## Rb3KZn2Pb2 (space group Pm), biaxially strained by -1.5% in the (001) plane
GLLB-SC results
average electron effective mass: 0.47 m_0

## C2H12Ga2N2 (space group P21/c), at 2 GPa
vdW-DF-cx results
average electron effective mass: 1.63 m_0

## wurtzite zinc sulfide (space group P63mc), applied [1-100]–[11-20] shear of +3.6%
hybrid DFT (HSE06) results
average electron effective mass: 0.20 m_0
expt.: unstrained ZnS (P63mc): electron mass 0.28 m_e (experimental value quoted from Madelung's 1992 compilation)

## AgCdAlTe3 (space group Cm), +1.6% biaxial strain in the (001) plane, other dimensions held
DFT (LDA) results
remark: doubtful: the gap is so narrow that the bands may be inverted
average electron effective mass: 0.06 m_0

## Be2BO3H (space group R-3c)
DFT (PBEsol) results
remark: doubtful
average electron effective mass: 2.93 m_0

## In2O3 (indium oxide) (space group Pbcn), applied [001]–[010] shear of +2.4%
DFT (PBEsol) results
average electron effective mass: 0.14 m_0
expt.: unstrained In2O3 (Ia-3): electron mass 0.3 m_e (crystalline)

## CaF2 (space group Fm-3m), -1% uniaxial strain along [111]
hybrid DFT (HSE06) results
average electron effective mass: 0.55 m_0

## Pb2BeCd3Se6 (space group P3m1)
DFT (r2SCAN) results
average electron effective mass: 0.66 m_0

## AuYO2 (space group R-3m)
DFT (r2SCAN) results
remark: doubtful
average electron effective mass: 0.40 m_0

## CCl3F3Sn (space group C2/m)
DFT (LDA) results
average electron effective mass: 1.87 m_0

## Sn2S3Se (space group P-1)
r²SCAN+D3(BJ) results
remark: doubtful
average electron effective mass: 0.38 m_0

## PbCdS2 (space group P3m1), at 2 GPa
DFT (r2SCAN) results
average electron effective mass: 0.41 m_0

## Sn3N4 (space group Pnma)
hybrid DFT (HSE06) results
average electron effective mass: 0.13 m_0

## MgAl2Se2S2 (space group C2)
WC results
average electron effective mass: 0.22 m_0

## AlB3N4 (space group Amm2)
DFT (r2SCAN) results
average electron effective mass: 0.63 m_0

## Ruddlesden–Popper Ba3Hf2S7 (space group I4/mmm)
DFT (r2SCAN) results
average electron effective mass: 0.28 m_0

## MgPb3TeS2Se (space group P1), at 1 GPa
hybrid DFT (HSE06) results
average electron effective mass: 0.26 m_0

## Ge2SeTe (space group Cm)
r²SCAN-L results
average electron effective mass: 0.31 m_0

## MgSnPSb (space group I212121), in the MgSnPAs lattice
DFT (LDA) results
average electron effective mass: 0.14 m_0

## Sb4Ta2O11 (space group P-1), +3% biaxial strain parallel to (001), zero out-of-plane strain
AK13 results
average electron effective mass: 1.20 m_0

## BaSrS2O8 (space group P-3m1)
hybrid DFT (HSE06) results
average electron effective mass: 0.67 m_0

## Li2TlGaSe4 (space group Ama2)
DFT (r2SCAN) results
average electron effective mass: 0.11 m_0

## Cu2ZnSnO4 (space group P1)
BLYP results
average electron effective mass: 0.46 m_0

## BaSrScSbO6 (space group R3)
DFT (r2SCAN) results
average electron effective mass: 0.58 m_0

## As4Te3S3 (space group Cm), biaxially strained by -1.2% in the (001) plane
rev-vdW-DF2 results
average electron effective mass: 0.20 m_0

## HfSnO4 (space group P-4m2), at 9 GPa
DFT (PBEsol) results
average electron effective mass: 0.30 m_0

## SrMgO4 (space group C2)
DFT (PBEsol) results
average electron effective mass: 1.33 m_0

## Rb2PbSe2 (space group Ibam)
DFT (PBEsol) results
average electron effective mass: 1.30 m_0

## Zr2PtS6 (space group P-3m1)
r²SCAN+rVV10 results
average electron effective mass: 0.63 m_0

## CaV2O6 (calcium metavanadate) (space group C2/m), under uniaxial strain of -1.5% in the [010] direction
DFT (r2SCAN) results
remark: doubtful
average electron effective mass: 5.74 m_0

## ε-tellurium tetraiodide, +2.25% strain along the [001] axis, no transverse cell relaxation
DFT (LDA) results
average electron effective mass: 1.22 m_0

## C10Br8N2 (space group P21/c), at 3 GPa
HSE06+D3(BJ) results
average electron effective mass: 1.62 m_0